Computed values

compound, space group, system, lab value, method, remark, result
MgCd2Zn3S6, Cm, "neutral Zn on the Cd site (Zn_Cd) (site 1 of 2), 36-atom supercell", -, HSE06 hybrid DFT, -, calculated largest E_g near the Fermi energy 2.985 eV; calculated gap between the highest occupied and lowest unoccupied levels 2.985 eV
CuC2N3, Cmcm, "Ge replacing C (Ge_C), 1 out of 12", -, rVV10, doubtful, calculated largest E_g near the Fermi energy 1.522 eV
ScCrS3, R-3, "neutral missing Sc atom (v_Sc), 30-atom supercell", -, HSE06 hybrid DFT, -, calculated largest E_g near the Fermi energy 1.167 eV; calculated gap between the highest occupied and lowest unoccupied levels 0.297 eV; net spin magnetisation per cell 15 μ_B; maximum site-projected spin moment 2.963 μ_B
3R beta-CuCNS, R3m, "Se substituting for S, 1 in 8", "undoped CuCNS (beta, hexagonal (rhombohedral), R3m): band gap = 3.6 eV (powder, UV-visible absorption)", GW (G₀W₀@r2SCAN), -, calculated largest E_g near the Fermi energy 3.232 eV; calculated gap between the highest occupied and lowest unoccupied levels 3.232 eV
Ba3Hf2O7, I4/mmm, "Y replacing Ba (Y_Ba) (9-fold site), 1 out of 6", -, DD-PBE0, -, calculated largest E_g near the Fermi energy 3.904 eV; calculated gap between the highest occupied and lowest unoccupied levels 1.210 eV; net spin magnetisation per cell 1 μ_B; maximum site-projected spin moment 0.228 μ_B
Ga2SSeTe, Cm, "Cl replacing S (Cl_S), 1 out of 6", -, HSE06 hybrid DFT, -, calculated largest E_g near the Fermi energy 1.309 eV; calculated gap between the highest occupied and lowest unoccupied levels 0.000 eV
FeSi2, Cmce, -, "band gap = 0.85 eV (β, direct)", HSE06 hybrid DFT, -, calculated largest E_g near the Fermi energy 1.600 eV; calculated gap between the highest occupied and lowest unoccupied levels 1.600 eV
ordered Sn0.125Ge0.625Si0.25, Pmm2, "Pb replacing Sn (Pb_Sn), 1 out of 4", -, HISS, -, calculated largest E_g near the Fermi energy 0.787 eV; calculated gap between the highest occupied and lowest unoccupied levels 0.787 eV
BaYAgSSe2, Cmcm, "P replacing Se (P_Se), 1 out of 12", -, HSE06 hybrid DFT, "doubtful: a missing or small moment may come from starting with too little spin, or none", calculated largest E_g near the Fermi energy 1.931 eV; calculated gap between the highest occupied and lowest unoccupied levels 0.000 eV
21R-SiC, -, "S replacing C (S_C) (site 6 of 7), 4.76% S doping", "undoped SiC (21R, R3m): band gap = 2.86 eV (4.2 K, indirect, exciton gap (exciton binding energy not added))", r2SCAN meta-GGA, doubtful, calculated largest E_g near the Fermi energy 1.076 eV
CuMoO4-III, P-1, -, -, DFT-LDA, not the ground state; doubtful, calculated largest E_g near the Fermi energy 1.289 eV
NiTa2O6, P42/mnm, "Co replacing Ni (Co_Ni), 1 out of 4", -, HISS, -, calculated largest E_g near the Fermi energy 4.915 eV; calculated gap between the highest occupied and lowest unoccupied levels 4.915 eV; net spin magnetisation per cell 9 μ_B; maximum site-projected spin moment 2.721 μ_B
orthorhombic ZnGeN2, -, -, band gap = 3.4 eV (direct), HSE06 hybrid DFT, -, calculated largest E_g near the Fermi energy 3.229 eV; calculated gap between the highest occupied and lowest unoccupied levels 3.229 eV
Ga8PAs6Sb, Pm, "Bi replacing As (Bi_As) (site 6 of 6), 1 out of 12", -, DSH, -, calculated largest E_g near the Fermi energy 0.931 eV; calculated gap between the highest occupied and lowest unoccupied levels 0.931 eV
MgTlF3 fluoroperovskite, -, "Pb replacing Tl (Pb_Tl), 1 out of 8", -, WC, -, calculated largest E_g near the Fermi energy 3.681 eV; calculated gap between the highest occupied and lowest unoccupied levels 0.000 eV
MgZnSnO4, Cm, "neutral missing Sn atom (v_Sn) (6-fold site), 28-atom supercell", -, GGA-PBEsol, doubtful, calculated largest E_g near the Fermi energy 0.852 eV
In2Ga2Al3As7, Cm, "neutral Ga-on-Al antisite (site 3 of 3), 56-atom cell", -, HSE06 hybrid DFT, -, calculated largest E_g near the Fermi energy 1.122 eV; calculated gap between the highest occupied and lowest unoccupied levels 1.122 eV
LiNO3, C2/c, -, -, GGA-PBEsol, doubtful: it relaxed to a cell whose proportions differ from the given one's by over 8%, calculated largest E_g near the Fermi energy 3.034 eV; calculated gap between the highest occupied and lowest unoccupied levels 3.034 eV
Cd2HgTe3, C2, "vanadium replacing Cd, 12.5% V doping", -, HISS, -, calculated largest E_g near the Fermi energy 1.734 eV; calculated gap between the highest occupied and lowest unoccupied levels 1.734 eV; net spin magnetisation per cell 3 μ_B; maximum site-projected spin moment 2.830 μ_B
Cs2US4, I4/mmm, "Ta substituting for U, 1 in 5", -, MS-B86bl, "doubtful: the moment doesn't fit the electron count, so bands are partly filled on this k-mesh", calculated largest E_g near the Fermi energy 0.711 eV; calculated gap between the highest occupied and lowest unoccupied levels 0.000 eV
KNa2AsI6, R3, "Ge replacing As (Ge_As), 1 out of 4", -, LC-ωPBE, doubtful, calculated largest E_g near the Fermi energy 4.940 eV
ZrSn2O6, P-31m, -, -, HSE06 hybrid DFT, -, calculated largest E_g near the Fermi energy 5.113 eV; calculated gap between the highest occupied and lowest unoccupied levels 5.113 eV
Ca4Sb2S, I-42d, "neutral missing Sb atom (v_Sb), 28-atom supercell", -, optB88-vdW, -, calculated largest E_g near the Fermi energy 0.689 eV; calculated gap between the highest occupied and lowest unoccupied levels 0.000 eV
InAl5As6, R3, "neutral In interstitial, 24-atom cell", -, r2SCAN meta-GGA, -, calculated largest E_g near the Fermi energy 0.813 eV; calculated gap between the highest occupied and lowest unoccupied levels 0.000 eV